Calculations on alpha-NaOH (Cmcm) (-1.5% uniaxial strain along [100]) with WC (remark: doubtful) yield a hole conductivity effective mass (directional harmonic mean) of 2.188 m0.
Calculations on Cu₂CoAl (P-3m1) (uniaxial [0001] strain of +0.75%) with PET-OMat-S (machine-learned potential) yield an E_strained − E_unstrained of 0.477 meV atom⁻¹ and a uniaxial stress σ (positive in tension) of 1.606 GPa.
With HSE06, we obtain for In₃GaSe₃S (P3m1) a computed energy gap of 1.16 eV.
Calculations on B₆AsSb₅ (P3m1) with HSE06@PBE yield a computed smallest direct gap of 1.493 eV.
Calculations on TaRuRhCo (Pmmm) (external pressure of 7.5 GPa) with PBE yield a length of lattice vector a of 3.744 angstrom, a b lattice parameter of 3.783 angstrom, a unit-cell parameter c of 3.823 angstrom, a mass per unit volume of 13.61 g/cc, an average nearest-neighbor distance of 2.661 angstrom and a minimum distance from Ta to its nearest neighbors of 2.661 angstrom.
Calculations on CdZnTe2 (P3m1) (-0.75% uniaxial strain along [11-20]) with PET-MAD-S 1.6 (machine-learned potential) yield an E_strained − E_unstrained of 0.257 meV atom⁻¹ and a uniaxial stress σ (positive in tension) of -0.343 GPa.
With LDA, we obtain for CoZnO₂ (P3m1) (under biaxial strain of -1% in the (0001) plane) (remark: not the ground state; doubtful: the average over energy may be far from the value at the Fermi level itself, and can even change the other way) an electronic density of states near the Fermi level (within about 0.2 eV) of 0.622 states/eV per atom.
With PBE, we obtain for In₂AsSb (P3m1) a bulk elastic modulus of 41 GPa.
With PBE+D3(BJ), we obtain for ScVAs₂Br₂ (Pm) an average volume per atom of 22.8 Å^3/atom.
Calculations on a sheet of ZrSe2 with PBEsol yield an ionisation energy of 5.53 eV.
Calculations on ScInN₂ (P3m1) (-3% biaxial (0001) strain at constant perpendicular cell length) with PBEsol yield a lowest Γ-point phonon frequency excluding acoustic modes (imaginary reported as negative) of 108.6 cm-1 and a direction-averaged optical dielectric constant of 6.679.
Calculations on GeSi₃ (R3m) (under biaxial strain of +4.5% in the (0001) plane) with Tersoff (force field) yield a lowest Γ-point phonon frequency excluding acoustic modes (imaginary reported as negative) of 133.0 cm-1.
In experiments on GaAs (F-43m), the volume is 22.59 Å³/atom (diffraction). Calculations on wurtzite gallium(III) arsenide (P6₃mc) with PBE yield an average volume per atom of 23.7 Å^3/atom.
Calculations on Mg₄SnSiO₈ (F-43m) with optB88-vdW yield a VRH shear modulus G of 80.00 GPa, an isotropic Young's modulus in the Voigt–Reuss–Hill (VRH) scheme of 203.6 GPa, a stiffness matrix element C11 of 233.7 GPa, a stiffness matrix element C12 of 106.8 GPa and a stiffness matrix element C44 of 93.41 GPa.
With LDA, we obtain for Fe₂Pt₃ (R-3m) (under biaxial strain of -0.5% in the (0001) plane) a magnetization M of 1.04 μB per atom.
Calculations on ScGaP₂O₈ (P-4) (under biaxial strain of +1% in the (001) plane) with PBEsol yield a computed energy gap of 5.01 eV.
With optB88-vdW, we obtain for GeSi₅C₆ (P3m1) (remark: doubtful: it includes the strain energy of another functional's geometry) an E_form of -0.22 eV per atom.
With GFN1-xTB (tight binding), we obtain for Al₅P₄As (I-4) a stiffness matrix element C44 of 48.72 GPa.
Calculations on MgSnCTe (R3m) with PET-MAD-S 1.6 (machine-learned potential) yield a bulk elastic modulus of 42 GPa.
With PET-OMat-S (machine-learned potential), we obtain for FeNiB₂ (Amm2) (+2.4% strain along [010], no Poisson relaxation) an E_strained − E_unstrained of 4.990 meV atom⁻¹ and a uniaxial stress σ (positive in tension) of 8.070 GPa.
Calculations on NaTl (Fd-3m) (+3% biaxial strain in the (110) plane, other dimensions held) with PBE+D4 yield a computed energy gap of 0.00 eV.
With PBEsol, we obtain for W₃MoO₁₂ (I4mm) (external pressure of 4 GPa) (remark: doubtful) an effective mass of electrons of 0.23 m0.
With r2SCAN, we obtain for Cd5ZnS5Se (P2) a minimum distance from Zn to its nearest neighbors of 2.353 angstrom and a distance from zinc to the furthest atom in its first coordination sphere of 2.359 angstrom.
Calculations on CdIn (Pmmn) (under biaxial strain of -4.5% in the (001) plane) with PBE (remark: doubtful) yield an average v_F of 11.63 10⁵ m/s.
With r2SCAN+D3(BJ), we obtain for In₂GaAsSb₂ (P3m1) an average volume per atom of 30.3 Å^3/atom.
Calculations on Au₄PbGeP₄ (Amm2) with PET-OMat-S (machine-learned potential) yield a lowest Γ-point phonon frequency excluding acoustic modes (imaginary reported as negative) of -26.54 cm-1.
Experimentally, unstrained MoN (P63mc) has a volume of 10.01 Å³/atom (diffraction). Calculations on MoN (P63/mmc) (+1.6% biaxial strain in the (0001) plane) with PET-OMat-S (machine-learned potential) yield an average volume per atom of 10.3 Å^3/atom.
With vdW-DF-C09, we obtain for AlGaHfMoO8 (Cm) (+1.2% biaxial strain in the (010) plane) (remark: doubtful) a hole conductivity effective mass (directional harmonic mean) of 5.491 m0.
With r2SCAN, we obtain for a 2D sheet of WMoS₂Te₂ (+3% equibiaxial in-plane strain) an ionisation energy of 5.29 eV.
Calculations on ZrW4N5 (I4/m) (on the lattice of ZrTi4N5) with PBEsol (remark: doubtful) yield an electronic density of states near the Fermi level (within about 0.2 eV) of 0.347 states/eV per atom.
With PET-MAD-S 1.6 (machine-learned potential), we obtain for SnC (P63mc) (-2.4% uniaxial strain along [1-100], other dimensions held) an E_strained − E_unstrained of 7.751 meV atom⁻¹ and a uniaxial stress σ (positive in tension) of -6.546 GPa.
When BN (hexagonal, AA' stacking, P63/mmc) is measured, the highest zone-centre phonon is 1366 cm⁻¹ (Raman spectroscopy). With r2SCAN+rVV10, we obtain for boron nitride (BN) (Fmm2) (remark: without LO-TO splitting) an ω_max(Γ) of 1364 cm-1.